Simulation summary

1. Ba2CuMoO6 [Cmc21]: r2SCAN+U maximum local moment m_max 0.72 μB, saturation magnetisation μ_0M_s 0.00 T, energetic preference for ferromagnetism over the lowest-lying alternative ordering -11 meV per magnetic atom
2. MnAl2GeO6 [R3]: r2SCAN+U maximum local moment m_max 4.10 μB, energetic preference for ferromagnetism over the lowest-lying alternative ordering -5.1 meV per magnetic atom
3. CrF3 [Cmcm]: r2SCAN+U maximum local moment m_max 2.40 μB, saturation magnetisation μ_0M_s 0.00 T, energetic preference for ferromagnetism over the lowest-lying alternative ordering -11 meV per magnetic atom [expt.: CrF3 (R-3c): ordered moment = 3 μB (for Cr, 4.2 K)]
4. Tc3O8 [P4/mmm, tetragonal]: r²SCAN (remark: the magnetic order is undecided) maximum local moment m_max 0.46 μB, saturation magnetisation μ_0M_s 0.00 T, modulus of the electron spin polarization P(E_F) 0.00 %, energetic preference for ferromagnetism over the lowest-lying alternative ordering -1 meV per magnetic atom
5. V4RhCr3Ca8O24 [P-1, triclinic]: r2SCAN+U maximum local moment m_max 2.28 μB, modulus of the electron spin polarization P(E_F) 100 %, energetic preference for ferromagnetism over the lowest-lying alternative ordering -26 meV per magnetic atom
6. alpha-CoV2O6 [C2/m]: r2SCAN+U maximum local moment m_max 2.57 μB, saturation magnetisation μ_0M_s 0.00 T, energetic preference for ferromagnetism over the lowest-lying alternative ordering -1 meV per magnetic atom [expt.: ordered moment = 4.77 μB (for Co, 4 K, neutron powder diffraction), saturation moment per atom = 0.5 μB (powder, in a saturating field, 2 K, SQUID-VSM)]
7. V4HfMg12O18 [P2/m, monoclinic]: r2SCAN+U maximum local moment m_max 2.07 μB, saturation magnetisation μ_0M_s 0.00 T, energetic preference for ferromagnetism over the lowest-lying alternative ordering -261 meV per magnetic atom
8. MnCrN2 [P4/mmm]: r²SCAN maximum local moment m_max 3.33 μB, saturation magnetisation μ_0M_s 0.00 T, modulus of the electron spin polarization P(E_F) 0.00 %, energetic preference for ferromagnetism over the lowest-lying alternative ordering -133 meV per magnetic atom
9. TiMnSe2 [P-6m2, hexagonal]: r²SCAN maximum local moment m_max 4.25 μB, saturation magnetisation μ_0M_s 0.00 T, modulus of the electron spin polarization P(E_F) 0.00 %, energetic preference for ferromagnetism over the lowest-lying alternative ordering -47 meV per magnetic atom
10. guyanaite (chromium oxide hydroxide) [Pmn2_1, orthorhombic]: r2SCAN+U maximum local moment m_max 2.41 μB, saturation magnetisation μ_0M_s 0.00 T, energetic preference for ferromagnetism over the lowest-lying alternative ordering -2.8 meV per magnetic atom
11. NiV3B5 [Cmcm, orthorhombic]: r²SCAN (remark: the magnetic order is undecided) maximum local moment m_max 0.15 μB, saturation magnetisation μ_0M_s 0.03 T, modulus of the electron spin polarization P(E_F) 14 %, energetic preference for ferromagnetism over the lowest-lying alternative ordering -0.2 meV per magnetic atom
12. calcium ferrate(IV) [P2_1/m, monoclinic]: r²SCAN maximum local moment m_max 2.95 μB, saturation magnetisation μ_0M_s 0.00 T, energetic preference for ferromagnetism over the lowest-lying alternative ordering -102 meV per magnetic atom [expt.: CaFeO3 (Pnma): ordered moment = 3.5 μB (for Fe, the larger of two Fe moments, in a spiral model, at 15 K, by neutron diffraction, on a powder)]
13. InW2O6 [Fm-3m]: r2SCAN+rVV10 (remark: the magnetic order is undecided) maximum local moment m_max 0.05 μB, saturation magnetisation μ_0M_s 0.02 T, modulus of the electron spin polarization P(E_F) 1 %, energetic preference for ferromagnetism over the lowest-lying alternative ordering 1 meV per magnetic atom
14. Ir3Co2Fe3 [P4mm, tetragonal]: r²SCAN maximum local moment m_max 3.33 μB, saturation magnetisation μ_0M_s 1.85 T, modulus of the electron spin polarization P(E_F) 51 %, energetic preference for ferromagnetism over the lowest-lying alternative ordering 14 meV per magnetic atom
15. VCsSe2 [C2/c, monoclinic]: r²SCAN (remark: the magnetic order is undecided) maximum local moment m_max 1.85 μB, saturation magnetisation μ_0M_s 0.18 T, energetic preference for ferromagnetism over the lowest-lying alternative ordering 0.0 meV per magnetic atom
16. MnLiNa2F5 [Ima2, orthorhombic]: r2SCAN+U maximum local moment m_max 4.21 μB, saturation magnetisation μ_0M_s 0.00 T, energetic preference for ferromagnetism over the lowest-lying alternative ordering -17 meV per magnetic atom
17. TcTi6Zr2 [P-31m, trigonal]: r²SCAN maximum local moment m_max 0.56 μB, saturation magnetisation μ_0M_s 0.00 T, modulus of the electron spin polarization P(E_F) 0.00 %, energetic preference for ferromagnetism over the lowest-lying alternative ordering -21 meV per magnetic atom
18. langbeinite-type Mo3Ni2Cs2O12: r2SCAN+U (remark: the magnetic order is undecided) maximum local moment m_max 1.72 μB, saturation magnetisation μ_0M_s 0.00 T, energetic preference for ferromagnetism over the lowest-lying alternative ordering -1 meV per magnetic atom
19. IrCa3O6 [R-3, rhombohedral]: r²SCAN maximum local moment m_max 1.21 μB, saturation magnetisation μ_0M_s 0.00 T, energetic preference for ferromagnetism over the lowest-lying alternative ordering -23 meV per magnetic atom
20. SnGa2MnN4 [I-42m, tetragonal]: HSE06 maximum local moment m_max 3.99 μB, saturation magnetisation μ_0M_s 0.00 T, energetic preference for ferromagnetism over the lowest-lying alternative ordering -10 meV per magnetic atom
21. Ho13Cr5Sb6O42 [P-1]: r2SCAN+U (remark: 4f moments left out; the magnetic order is undecided) maximum local moment m_max 2.46 μB, saturation magnetisation μ_0M_s 0.22 T, energetic preference for ferromagnetism over the lowest-lying alternative ordering 0.0 meV per magnetic atom
22. Fe5Ta3HfSb4 [R3m, rhombohedral]: r²SCAN maximum local moment m_max 2.28 μB, saturation magnetisation μ_0M_s 0.15 T, modulus of the electron spin polarization P(E_F) 75 %, energetic preference for ferromagnetism over the lowest-lying alternative ordering 9 meV per magnetic atom
23. AuNi4Tb [F-43m, cubic]: r²SCAN (remark: 4f moments left out) maximum local moment m_max 0.41 μB, saturation magnetisation μ_0M_s 0.19 T, modulus of the electron spin polarization P(E_F) 71 %, energetic preference for ferromagnetism over the lowest-lying alternative ordering 5 meV per magnetic atom
24. IrOs11Si12 [P3, trigonal]: r²SCAN (remark: the magnetic order is undecided) maximum local moment m_max 0.17 μB, saturation magnetisation μ_0M_s 0.03 T, modulus of the electron spin polarization P(E_F) 77 %, energetic preference for ferromagnetism over the lowest-lying alternative ordering 1 meV per magnetic atom